1. tetragonal NaInTe2 (space group No. 140): BEEF-vdW average volume per atom 33 Å³/atom; vs measured: volume = 31.53 Å³/atom (diffraction)
2. tetragonal WOCl4 (space group No. 79): rev-vdW-DF2 a 8.487 Å, c 3.896 Å; vs measured: a = 8.48, c = 3.995 Å (crystal structure determination)
3. AlB2-type CrB2 (space group No. 191): optB86b-vdW orientation-averaged shear modulus G 191 GPa, orientation-averaged Young's modulus 461 GPa, ν (polycrystalline) 0.206, stiffness matrix element C11 612 GPa, stiffness matrix element C12 140 GPa, stiffness matrix element C13 110 GPa; vs measured: shear modulus = 175 GPa (single crystal, 300 K, rectangular parallelepiped resonance), Young's modulus = 540 GPa, Poisson's ratio = 0.207 (300 K, Hill average of measured elastic constants), C11 = 583.7 GPa (single crystal, 300 K, rectangular parallelepiped resonance), C12 = 117.3 GPa (single crystal, 300 K, rectangular parallelepiped resonance), C13 = 119.7 GPa (single crystal, 300 K, rectangular parallelepiped resonance)
4. C1b MnNiSb: r2SCAN0 spin magnetic moment of Mn 4.25 μ_B, spin magnetic moment of Ni 0.04 μ_B; vs measured: ordered moment = 3.85 μB (half-Heusler, for Mn, spin moment only, XMCD sum rules), ordered moment = 0.19 μB (for Ni, at 15 K, by polarised neutron scattering)
5. Cr7C3 (space group Pnma): r2SCAN spin magnetic moment of Cr 0.79 μ_B
6. B2 MgAg (space group Pm-3m): PBE orientation-averaged shear modulus G 28.3 GPa, orientation-averaged Young's modulus 74.0 GPa, ν (polycrystalline) 0.308, stiffness matrix element C11 80.7 GPa, stiffness matrix element C12 56.0 GPa, stiffness matrix element C13 56.0 GPa; vs measured: C11 = 84 GPa (B2, single crystal, 298 K), C12 = 56.35 GPa (beta', single crystal, 300 K)
7. CsCl-type TiCo: optB88-vdW stiffness matrix element C33 265 GPa, stiffness matrix element C44 58.9 GPa, stiffness matrix element C66 58.9 GPa; vs measured: C44 = 68 GPa (rectangular parallelepiped resonance)
8. galena (PbS) (space group No. 225): vdW-DF-cx average volume per atom 26 Å³/atom; vs measured: volume = 25.86 Å³/atom (120 K, diffraction)